Simulation summary

| Formula | Symmetry | System | Theory | Remark | Result | measured |
|---|---|---|---|---|---|---|
| Na2LiAgO2 | Ibam | - | DFT (r2SCAN) | - | formation energy -1.2 eV per atom | - |
| cubic NaWO3 | - | (100) facet | DFT (PBEsol) | - | surface energy 1.2 J/m² | - |
| Ca2ZnO3 | Cmc21 | (001) facet | DFT (r2SCAN) | may be polar | surface energy 0.8 J/m² | - |
| BaHfN2 | P4/nmm | - | the study of doping limits (r2SCAN, against HSE06's band edges) | - | p-type doping limit above the valence-band top 0.33 eV; n-type doping limit below the conduction-band bottom -0.84 eV; higher doping limit 0.33 eV | - |
| Sr2Pt2Al | P21/c | - | DFT (r2SCAN) | - | formation energy -1.0 eV per atom | - |
| Sc2AlC MAX phase | - | - | DFT (PBEsol) | - | calculated band gap 0.0 eV | - |
| CrSnSbO6 | P42nm | - | DFT (r2SCAN) | - | net magnetic moment 0.0 μB per atom | - |
| Pd4Be3Si | Fd-3m | - | DFT (r2SCAN) | - | volume 12 Å³ per atom | - |
| BaSrC3 | P21/m | - | DFT (r2SCAN) | - | shear modulus 23 GPa; Young's modulus 61 GPa | - |
| Li2TeO4 | P21/c | - | r2SCAN+rVV10 | - | shear modulus 78 GPa; Young's modulus 187 GPa | - |
| BaYPd4Ge2Si2 | P4/mmm | - | DFT (r2SCAN) | - | formation energy -0.8 eV per atom | - |
| Ni10Zn8PbBi2 | I4/mmm | - | DFT (r2SCAN) | - | formation energy -0.1 eV per atom | - |
| BaSr2Nb6F20 | P21/m | - | DFT (r2SCAN) | - | electronic permittivity by r2SCAN 2.82 | - |
| KThMg2P2N | P4/nmm | - | r2SCAN+rVV10 | - | mean surface energy of the equilibrium shape 0.49 J/m²; share of the equilibrium shape on its main form of face 58 %; flatness of the equilibrium shape 4.37; elongation of the equilibrium shape 1; sphericity of the equilibrium shape 0.66; formation energy of a 5 nm particle -1.071 eV per atom | - |
| KHf3N4 | R-3m | - | r2SCAN+rVV10 | - | density 9.96 g/cm³; energy above competing phases 26 meV/atom; cohesive energy 6.75 eV/atom; states at Fermi level 0.15 per eV per atom | - |
| YCoGe | P4/nmm | - | DFT (r2SCAN) | - | largest atomic moment 1.40 μB; magnetisation 0.00 T; size of the spin polarisation at Fermi level 0.00 %; lead of parallel spins over the best other order -39 meV per magnetic atom | - |
| V6TcRh | I4/mmm | (114) facet | DFT (r2SCAN) | - | surface energy 3.0 J/m² | - |
| Mn4CoPb2 | I4/mcm | - | DFT (r2SCAN) | - | formation energy 0.1 eV per atom | - |
| Zn16Sn8Si8P31H | P1 | - | DFT (r2SCAN) | - | bulk modulus 74 GPa | - |
| alpha-PbO2-type germania | - | - | DFT (PBEsol) | - | net magnetic moment 0.0 μB per atom | - |
| BaPbSe2 | Fd-3m | K incorporated on the Ba sublattice | r2SCAN, against HSE06's band edges | - | peak energy of the acceptor's emission 1.80 eV; defect's classical barrier to capture 1.71 eV | - |
| Hf8C3N2 | C2/m | interstitial He | DFT (r2SCAN) | in a cell of 13 atoms | binding energy of one added He atom -2.62 eV; volume that one added He atom takes up 4.6 Å³ | - |
| CuMgInTe3 | Cm | - | hybrid DFT (HSE06) | - | calculated band gap 1.4 eV | - |
| Ba7Ta8O24 | Pm-3m | compare: mixture | RPBE | - | volume in RPBE 14.39 Å³ per atom; formation energy in RPBE -2.712 eV per atom | - |
| Nb3MoTe2 | P4mm | - | rev-vdW-DF2 | - | density 8.24 g/cm³; energy above competing phases 92 meV/atom; states at Fermi level 0.99 per eV per atom | - |
| BeAl2O4 (beryllium aluminum oxide) | Fd-3m | - | hybrid DFT (HSE06) | - | calculated band gap 8.7 eV | BeAl2O4 (Pnma): band gap 9.0 eV (single crystal, 300 K, estimate from VUV reflection and luminescence excitation spectra) |
| FeCo3Si8 | Pm-3m | - | DFT (r2SCAN) | - | shear modulus 69 GPa; Young's modulus 185 GPa | - |
| SrIn2P2 | P63/mmc | - | r2SCAN+rVV10 | - | density 4.83 g/cm³; energy above competing phases -72 meV/atom; cohesive energy 3.65 eV/atom | - |
| Ni5AlP | P4/mmm | - | DFT (LDA) | - | bulk modulus 227 GPa | - |
| Ti8GeSi7 | Pm | - | DFT (r2SCAN) | - | shear modulus 102 GPa; Young's modulus 250 GPa | - |
| Sr4Hf3Si(BO3)8 | R-3 | - | r2SCAN+rVV10 | - | formation energy -3.2 eV per atom | - |
| WMoSeS3 | Pnma | - | DFT (r2SCAN) | - | density 6.36 g/cm³; energy above competing phases 8 meV/atom; cohesive energy 5.04 eV/atom | - |